Task: estimate the PBEsol result for orthorhombic NbMoN (space group Pmn21) (remark: without LO-TO splitting).
Answer: maximum zone-center phonon frequency (no LO-TO splitting) 620 cm⁻¹

Task: estimate the PET-MAD-S 1.6 (machine-learned potential) result for orthorhombic AlBNAs (space group Pmm2) (remark: without LO-TO splitting).
Answer: maximum zone-center phonon frequency (no LO-TO splitting) 759 cm⁻¹

Q: What does PBEsol give for cubic HfAuGa (space group F-43m) (remark: without LO-TO splitting)?
A: The maximum zone-center phonon frequency (no LO-TO splitting) is 175 cm⁻¹.

Task: estimate the PET-MAD-S 1.6 (machine-learned potential) result for orthorhombic VMoN2 (space group Pnnm) (remark: without LO-TO splitting).
Answer: maximum zone-center phonon frequency (no LO-TO splitting) 607 cm⁻¹

Task: estimate the PBEsol result for TiNi2Ge (space group P63/mmc) (remark: without LO-TO splitting).
Answer: maximum zone-center phonon frequency (no LO-TO splitting) 285 cm⁻¹

Task: estimate the r²SCAN result for orthorhombic Cs2Ag2TiTe4 (space group C222) (remark: without LO-TO splitting).
Answer: maximum zone-center phonon frequency (no LO-TO splitting) 276 cm⁻¹

Q: What does PET-OMat-S (machine-learned potential) give for rhombohedral PbGe2Si7 (space group R3m) (remark: without LO-TO splitting)?
A: The maximum zone-center phonon frequency (no LO-TO splitting) is 483 cm⁻¹.

Task: estimate the PBEsol result for beta-Ga2Se3 (space group Cc) (+1.6% biaxial strain in the (001) plane, other dimensions held) (remark: without LO-TO splitting).
Answer: maximum zone-center phonon frequency (no LO-TO splitting) 274 cm⁻¹

Q: What does PBEsol give for CuPt-type In0.5Al0.5P (at 6 GPa) (remark: without LO-TO splitting)?
A: The maximum zone-center phonon frequency (no LO-TO splitting) is 455 cm⁻¹.

Task: estimate the HSE06 result for MoGaB4 (space group Immm) (remark: without LO-TO splitting).
Answer: maximum zone-center phonon frequency (no LO-TO splitting) 987 cm⁻¹

Task: estimate the MACE-MPA-0 (machine-learned potential) result for tetragonal Pb4Zr3O10 (space group I4/mmm) (remark: without LO-TO splitting).
Answer: maximum zone-center phonon frequency (no LO-TO splitting) 727 cm⁻¹

Task: estimate the HISS result for B11 TiAg (+3.6% shear strain between [100] and [001]) (remark: without LO-TO splitting).
Answer: maximum zone-center phonon frequency (no LO-TO splitting) 329 cm⁻¹

Task: estimate the PET-OMat-S (machine-learned potential) result for HgZnCdSe3 (space group Cc) (+2% uniaxial strain along [010], other dimensions held) (remark: without LO-TO splitting).
Answer: maximum zone-center phonon frequency (no LO-TO splitting) 186 cm⁻¹

Q: What does HSE06 give for orthorhombic Sr2CdAsSb (space group Cmc21) (+0.5% biaxial strain in the (010) plane) (remark: without LO-TO splitting)?
A: The maximum zone-center phonon frequency (no LO-TO splitting) is 164 cm⁻¹.

Q: What does LDA give for hexagonal boron nitride (space group P-6m2) (+1.5% uniaxial strain along [0001], other dimensions held) (remark: without LO-TO splitting)?
A: The maximum zone-center phonon frequency (no LO-TO splitting) is 1382 cm⁻¹.
In the lab, unstrained BN (hexagonal, AA' stacking, P63/mmc) shows a highest zone-centre phonon of 1366 cm⁻¹ (Raman spectroscopy).

Q: What does PBEsol give for monoclinic ZnInGe3 (space group Cm) (remark: without LO-TO splitting)?
A: The maximum zone-center phonon frequency (no LO-TO splitting) is 240 cm⁻¹.

Task: estimate the r²SCAN result for HgBe3S3Se (space group R3m) (remark: without LO-TO splitting).
Answer: maximum zone-center phonon frequency (no LO-TO splitting) 646 cm⁻¹

Q: What does PBEsol give for cubic ordered Cd0.5Zn0.5Al2O4 (space group F-43m) (remark: without LO-TO splitting)?
A: The maximum zone-center phonon frequency (no LO-TO splitting) is 810 cm⁻¹.

Task: estimate the SevenNet-0 (machine-learned potential) result for trigonal ScHfNbO6 (space group P-31c) (remark: without LO-TO splitting).
Answer: maximum zone-center phonon frequency (no LO-TO splitting) 675 cm⁻¹

Q: What does r²SCAN give for tetragonal LaOsSi3 (space group I4mm) (-1% biaxial strain in the (001) plane) (remark: without LO-TO splitting)?
A: The maximum zone-center phonon frequency (no LO-TO splitting) is 399 cm⁻¹.

Task: estimate the PBEsol+D3 result for orthorhombic Li2GeSe3 (space group Imm2) (+2% biaxial strain in the (001) plane) (remark: without LO-TO splitting).
Answer: maximum zone-center phonon frequency (no LO-TO splitting) 399 cm⁻¹

Task: estimate the HISS result for tetragonal Ta2NbSi2 (space group P4/mbm) (remark: without LO-TO splitting).
Answer: maximum zone-center phonon frequency (no LO-TO splitting) 494 cm⁻¹

Q: What does LDA give for orthorhombic HfTi2O (space group Cmmm) (remark: without LO-TO splitting)?
A: The maximum zone-center phonon frequency (no LO-TO splitting) is 573 cm⁻¹.

Task: estimate the PBEsol result for scheelite-type strontium molybdate (space group I41/a) (+0.75% biaxial strain in the (001) plane) (remark: without LO-TO splitting).
Answer: maximum zone-center phonon frequency (no LO-TO splitting) 884 cm⁻¹
In the lab, unstrained SrMoO4 (I41/a) shows a highest zone-centre phonon of 888 cm⁻¹ (spontaneous Raman).

Q: What does r²SCAN give for PdAgO2 (space group Pmmm) (-1% biaxial strain in the (001) plane) (remark: without LO-TO splitting)?
A: The maximum zone-center phonon frequency (no LO-TO splitting) is 544 cm⁻¹.

Q: What does HSEsol give for trigonal TaPd2P2 (space group P-3m1) (remark: without LO-TO splitting)?
A: The maximum zone-center phonon frequency (no LO-TO splitting) is 359 cm⁻¹.

Q: What does r²SCAN give for tetragonal Sr2ScPO6 (space group I4/mmm) (on the lattice of Sr2ScSbO6) (remark: without LO-TO splitting)?
A: The maximum zone-center phonon frequency (no LO-TO splitting) is 658 cm⁻¹.

Task: estimate the r²SCAN result for monoclinic NbNi4Ga (space group C2/m) (+2% biaxial strain in the (010) plane) (remark: without LO-TO splitting).
Answer: maximum zone-center phonon frequency (no LO-TO splitting) 292 cm⁻¹

Task: estimate the PBEsol result for orthorhombic CaSn2Se3 (space group Immm) (remark: without LO-TO splitting).
Answer: maximum zone-center phonon frequency (no LO-TO splitting) 186 cm⁻¹

Task: estimate the PBEsol result for TiIn4N5 (space group I-4m2) (remark: without LO-TO splitting).
Answer: maximum zone-center phonon frequency (no LO-TO splitting) 570 cm⁻¹

Task: estimate the r²SCAN result for trigonal Cd2ZnTe3 (space group P3m1) (+0.5% biaxial strain in the (0001) plane) (remark: without LO-TO splitting).
Answer: maximum zone-center phonon frequency (no LO-TO splitting) 178 cm⁻¹

Task: estimate the r²SCAN result for RbAu3S2 (space group P-3m1) (remark: without LO-TO splitting).
Answer: maximum zone-center phonon frequency (no LO-TO splitting) 336 cm⁻¹